First-principles data

We ran HSE06@PBE on a (112̄0)-oriented InAlO₃ surface (#160) (6.5 Å film) and found that its ionization potential is 7.81 eV.
We ran PBE on a (100)-oriented TaNbO₅ surface (#31) (7.7 Å film) and found that its mean distance to the nearest neighbour is 1.867 Å, its distance between the film's outermost nuclei is 6.359 Å and its shortest distance between two atoms is 1.823 Å.
When rock salt lead monoselenide (#225) is calculated with PBEsol, the volume is 29.7 Å³ per atom. When it is measured, the volume is 28.67 Å³/atom (298 K, diffraction).
When a (112̄0)-oriented HgZnSSe surface (#156) (8.1 Å film) is calculated with optB88-vdW (remark: doubtful: it includes the strain energy of another functional's geometry), the surface energy is 0.36 J/m².